DFT results

compound & space group & system & method & remark & result & expt. \\
\hline
Al3C3Sc (111) surface & Pnma & - & r2SCAN+rVV10 & - & surface energy 2.29 J/m2 & - \\
O4TaTi & P2/m & - & r2SCAN+rVV10 & the magnetic order is undecided & largest atomic moment 0.64 μB; magnetisation 0.16 T & - \\
CoO4Sc2 & Pnma & - & r2SCAN+U & - & net moment 0.00 μB/atom & - \\
C5Hf2W2Zr & R-3m & - & r2SCAN & - & density 12.63 g/cm³; cohesive energy 7.93 eV/atom; states at Fermi level 0.025 per eV per atom & - \\
KNaSi10O21 & P2/c & - & r2SCAN+rVV10 & - & net moment 0.00 μB/atom & - \\
Zn5I2O12 (zinc orthoperiodate) & R3 & - & r2SCAN & - & volume 10.7 Å³/atom & - \\
Ga2MnRu & Fm-3m & - & r2SCAN & - & largest atomic moment 3.55 μB; magnetisation 0.73 T; size of the spin polarisation at Fermi level 20 %; lead of parallel spins over the best other order 19 meV per magnetic atom & - \\
C11InK19N22Sn & P1 & - & r2SCAN+rVV10 & - & density 2.41 g/cm³; energy above competing phases 41 meV/atom; cohesive energy 4.49 eV/atom & - \\
diaspore (AlO(OH)) & Pnma & - & HSE06 & - & calculated least direct gap 7.63 eV & - \\
InSiSe3 & P-31m & - & r2SCAN+rVV10 & - & density 5.05 g/cm³; energy above competing phases -52 meV/atom; cohesive energy 3.73 eV/atom & - \\
AgMgBeAlTe4 & I-4 & - & HSE06 with spin-orbit coupling where it matters, averaged at 300 K, over all directions & - & mean hole mass in HSE06 0.59 mₑ & - \\
Al4Au3CoOs2 (001) surface & P4/nmm & no spin & r2SCAN & - & work function 4.41 eV & - \\
columbite-type nickel metavanadate & - & - & r2SCAN+U & - & bulk modulus 168 GPa & - \\
CuInPt2Sn2Ti3 (011) surface & Imm2 & - & r2SCAN & may be polar & surface energy 1.91 J/m2 & - \\
AgLa3Se7Si & P63 & - & r2SCAN+rVV10 & - & density 5.95 g/cm³; energy above competing phases -46 meV/atom; cohesive energy 4.98 eV/atom & - \\
tetragonal zinc difluoride & - & - & r2SCAN+rVV10 & or more & electrons' least distance to the next band, among the states near their edge 5.00 eV; electrons' distance to the next band at their edge 5.00 eV & - \\
Hg4S3Te & Pmn21 & V_Hg^0 center, Hg-rich & r2SCAN+rVV10 & - & defect formation energy 1.43 eV & - \\
InSbO4 (indium antimonate) & I41md & - & r2SCAN & - & shear modulus 75 GPa; Young's modulus 199 GPa & - \\
Ni2PbPr2 & Cmmm & - & r2SCAN & - & density 8.76 g/cm³; energy above competing phases 62 meV/atom; states at Fermi level 0.71 per eV per atom & - \\
Ac2MgN4Si & P3121 & - & r2SCAN+rVV10 & - & shear modulus 75 GPa; Young's modulus 191 GPa & - \\
AlB2-type yttrium disilicide & - & - & r2SCAN & - & volume 19.1 Å³/atom & volume 17.71 Å³/atom (diffraction) \\
C8Hf2Lu6W & P-31m & He_i center & r2SCAN & - & change of the cell's net moment with one He atom added -0.88 μB & - \\
AsPd6S (001) surface & Pmc21 & - & RPBE & on the second side of (001), next to Pd & barrier to splitting gaseous H2 in RPBE 0.30 eV; barrier to splitting adsorbed H2 in RPBE 0.49 eV; transition-state energy for splitting H2 in RPBE 0.30 eV; energy of H2's fragments side by side in RPBE 0.01 eV & - \\
Cu7O32RuV8 & C2/m & - & r2SCAN+U+rVV10 & - & density 4.86 g/cm³; energy above competing phases 113 meV/atom & - \\